First-principles data

[LDA] B11 ZrAg, -1% biaxial strain parallel to (100): volume = 18.7 Å³/atom [experiment: unstrained ZrAg (P4/nmm): volume 19.85 Å³/atom (diffraction)]
[GGA-PBEsol] monoclinic ordered Al0.5In0.5N (C2/m): volume = 10.5 Å³/atom
[SevenNet-0+D3(BJ) (machine-learned potential)] MgZn6O7 (R3m): volume = 12.1 Å³/atom
[PET-OMAD-S (machine-learned potential)] orthorhombic PbGeSTe (Pmmn): volume = 25.6 Å³/atom
[PET-MAD-S 1.6 (machine-learned potential)] tetragonal YSc2N3 (P4/mmm), -0.75% biaxial strain parallel to (100): volume = 12.4 Å³/atom
[PET-MAD-S 1.6 (machine-learned potential)] hexagonal W2CSi (P-6m2): volume = 12.5 Å³/atom
[GGA-PBEsol] cubic Li2S (Fm-3m), at p = 4 GPa (remark: doubtful): volume = 14.2 Å³/atom [experiment: Li2S (Fm-3m) at ambient pressure: volume 15.62 Å³/atom (diffraction)]
[CHGNet 0.3.0 (machine-learned potential)] cubic ordered Cd0.5Hg0.5Ni2O4 (F-43m): volume = 11.7 Å³/atom
[r2SCAN+rVV10] hexagonal SbBN2 (P-6m2): volume = 11.7 Å³/atom
[PET-OMat-S (machine-learned potential)] orthorhombic Pb4SnSeTe4 (Imm2), uniaxial [001] strain of -1.2%: volume = 33.8 Å³/atom
[WC] trigonal Al3PAs2 (P3m1): volume = 22.1 Å³/atom
[optB88-vdW] trigonal ordered Sn0.5Si0.5Pb2 (P3m1), at p = 1.5 GPa: volume = 37.2 Å³/atom
[GGA-PBEsol] monoclinic ordered Na0.5Li0.5PSe2 (Cm): volume = 21.5 Å³/atom
[r²SCAN] monoclinic Cu3PS4 (P21): volume = 17.8 Å³/atom [experiment: Cu3PS4 (Pmn21): volume 17.52 Å³/atom (diffraction)]
[PET-OMat-S (machine-learned potential)] trigonal ordered W0.5Mo0.5Al5 (P312), uniaxial [1-100] strain of +0.75%: volume = 15.5 Å³/atom
[GGA-PBE] tetragonal Dy17La2Cr4 (I-42m): volume = 29.6 Å³/atom
[rev-vdW-DF2] tetragonal PbZnO2 (P4mm), at p = 6 GPa: volume = 14.3 Å³/atom
[MACE-MPA-0 (machine-learned potential)] cubic HfSc3N4 (Pm-3m): volume = 11.4 Å³/atom
[LDA] trigonal Pb3S2Se (P-3m1), -0.8% biaxial strain parallel to (0001): volume = 25.7 Å³/atom
[MACE-MPA-0 (machine-learned potential)] orthorhombic MgB2Ge2 (Pnnm): volume = 14.8 Å³/atom
[r2SCAN+D3(BJ)] rhombohedral ordered GaTe0.5Se0.5 (R3m), -3.6% biaxial strain parallel to (0001): volume = 26.0 Å³/atom
[PET-OMat-S+D3(BJ) (machine-learned potential)] tetragonal TaSbV2O10 (P4), -0.8% biaxial strain parallel to (001): volume = 12.8 Å³/atom
[GGA-PBEsol] tetragonal BeTe3 (P-421m): volume = 29.0 Å³/atom
[r²SCAN] tetragonal InAgO (P4/mmm): volume = 17.4 Å³/atom
[GGA-PBEsol] WMo (C2/m): volume = 15.5 Å³/atom
[PET-OMAD-S (machine-learned potential)] monoclinic Zn3In2Si3N8 (Pm), uniaxial [100] strain of -1%: volume = 11.5 Å³/atom
[PET-OMat-S (machine-learned potential)] tetragonal NdPd2As2 (I4/mmm): volume = 19.5 Å³/atom
[PW91] trigonal ZrSiC2 (P3m1): volume = 13.4 Å³/atom
[PBE+U] monoclinic Ba3V2Ge4O14 (C2): volume = 14.9 Å³/atom
[PBE+D3(BJ)] trigonal TaSSe (P3m1): volume = 19.7 Å³/atom
[LDA] rhombohedral In4C2Ge (R3m), at p = 4 GPa: volume = 18.4 Å³/atom
[GGA-PBE] GaSb: volume = 30.0 Å³/atom